DFT results

As measured, unstrained MgSiO3 (R-3) has a highest zone-centre phonon of 802 cm⁻¹ (powder, 293 K, Raman spectroscopy). At the hybrid DFT (HSE06) level, high-pressure clinoenstatite (MgSiO$_{3}$) in C2/c, #15 ((001) biaxial strain, ε = -1.5%) (remark: without LO-TO splitting) shows a highest Γ-point phonon frequency of 1090 cm⁻¹. At the SCAN level, gamma-TiAl in P4/mmm shows a near-Fermi-level density of states (DOS, window half-width ≈ 0.2 eV) of 0.778 states/eV per atom and a Fermi velocity averaged over the Fermi surface of 4.098 10⁵ m/s. At the hybrid DFT (HSE06) level, GaNiAu$_{2}$ in P4/mmm, #123 shows a near-Fermi-level density of states (DOS, window half-width ≈ 0.2 eV) of 0.370 states/eV per atom, a Fermi velocity averaged over the Fermi surface of 6.654 10⁵ m/s, a G$_{VRH}$ of 33.52 GPa, an aggregate Young's modulus Y (VRH) of 93.69 GPa, an elastic stiffness constant C$_{11}$ of 211.6 GPa and an elastic stiffness constant C$_{12}$ of 102.1 GPa. At the r²SCAN+D3(BJ) level, ordered BiSbS₀.₅Se₀.₅Te₂ in Cm shows an average distance between Sb and its 6 nearest neighbours of 3.025 Å and an average distance between Bi and its 6 nearest neighbours of 3.077 Å. At the DFT (r2SCAN) level, AlMn$_{2}$Fe$_{2}$ in R$\bar{3}$m, #166 shows a formation energy per atom of -0.08 eV atom⁻¹. At the HISS level, Ni$_{2}$Nb in P6/mmm, #191 shows a mean atomic volume of 12.7 A^3/atom. According to DFT (PBEsol), LuO$_{2}$ in C2/m, #12 has a crystal density of 9.531 g/cm3, a mean nearest-neighbor separation of 1.957 Å, a unit-cell parameter a of 6.761 Å, a b lattice parameter of 3.571 Å, a unit-cell edge length c of 6.003 Å and a lattice angle β of the conventional cell of 95.66 degrees. At the evGW0@r²SCAN level, InCd$_{2}$KSe$_{4}$ in I$\bar{4}$2m, #121 shows a calculated minimum direct energy gap of 1.738 eV. At the PET-OMAD-S (machine-learned potential) level, PbSnIn$_{7}$ in P312, #149 shows a mean atomic volume of 26.3 A^3/atom. According to DFT (r2SCAN), Tl$_{2}$SCl$_{6}$ in Immm, #71 (remark: doubtful) has a harmonic mean of the directional hole effective masses of 1.988 m_0. At the SevenNet-0 (machine-learned potential) level, Co$_{3}$Ru$_{3}$MoTi in P$\bar{4}$m2, #115 shows a formation energy per atom of -0.11 eV atom⁻¹. At the DFT (PBEsol) level, Cs2TaSI5 in I4mm shows a bulk modulus of 11 GPa. At the DFT (PBEsol) level, HgBe4STe4 in R3m shows a formation energy per atom of -0.31 eV atom⁻¹. At the DFT (r2SCAN) level, In4AlAs4Sb in R3m shows a crystal density of 5.270 g/cm3, a mean nearest-neighbor separation of 2.610 Å, a unit-cell parameter a of 4.320 Å, a unit-cell edge length c of 53.08 Å and a mean As-site bond distance (CN = 4) of 2.622 Å. According to DFT (r2SCAN), Al2BP2As in P3m1 (-0.5% biaxial strain in the (10-10) plane) has a mean atomic volume of 18.2 A^3/atom. According to BLYP+D4, Cd$_{2}$Be$_{2}$STe$_{3}$ in Pmm2, #25 has a lowest Γ-point phonon frequency excluding acoustic modes (imaginary reported as negative) of 20.71 cm⁻¹. At the DFT (PBEsol) level, the potassium cerium iron oxide KCe₂FeO₆ in R3̄ (remark: doubtful) shows a crystal density of 5.147 g/cm3, a mean nearest-neighbor separation of 2.118 Å, a unit-cell parameter a of 6.024 Å and a unit-cell edge length c of 14.51 Å. According to r²SCAN+D4, KCs$_{2}$OI in P4/mmm, #123 has a mean atomic volume of 36.9 A^3/atom. At the hybrid DFT (HSE06) level, Si$_{3}$GeSn$_{2}$ in P3m1, #156 shows a calculated band gap E$_{g}$ of 0.48 eV. At the hybrid DFT (HSE06) level, In$_{2}$B$_{3}$As$_{4}$Sb in Cm, #8 shows a formation energy per atom of 0.10 eV atom⁻¹. At the DFT-LDA level, Ga$_{2}$NAs in R3m, #160 (at 3 GPa) shows a near-Fermi-level density of states (DOS, window half-width ≈ 0.2 eV) of 0.131 states/eV per atom. At the rSCAN level, CdKF$_{2}$Br in P4/mmm, #123 shows a conduction-band effective mass of 0.36 m_0. According to PET-OMat-S (machine-learned potential), LiCuIn2Te2Se2 in Fmm2 has a G$_{VRH}$ of 16.43 GPa, an aggregate Young's modulus Y (VRH) of 42.78 GPa, a frequency of the highest optical mode at Γ in the computed cell of 325.9 cm⁻¹, an energy relative to the composition-weighted average of LiCuIn$_{2}$Te$_{4}$ and LiCuIn$_{2}$Se$_{4}$ in their I$\bar{4}$2m forms of 13.1 meV per atom, an isotropic Poisson ratio (VRH) of 0.302 and a speed of sound (longitudinal, polycrystalline) of 3.374 km s⁻¹. At the MEAM (force field) level, L12 Pd$_{3}$Ti in Pm$\bar{3}$m, #221 shows a lowest Γ-point phonon frequency excluding acoustic modes (imaginary reported as negative) of 133.0 cm⁻¹.